formula	symmetry	functional	cell volume per atom [Å^3/atom]	measured
Na4AsH	I41/a	r2SCAN	24.3	-
FeScC2	P4/nmm	r2SCAN	10.4	-
Sn3SeS2	P21/m	vdW-DF-cx	24.4	-
Li3MgSn4	Im-3m	r2SCAN	21.3	-
ZrZnGa2	P4/mmm	r2SCAN	16.5	-
As2TeI	R-3m	rev-vdW-DF2	28.9	-
Cd5Au2Ti2	I4/mmm	PBE	20.1	-
PtS2 (platinum disulfide)	P-3m1	HSE06+D3	17.1	volume = 18.26 Å³/atom (diffraction)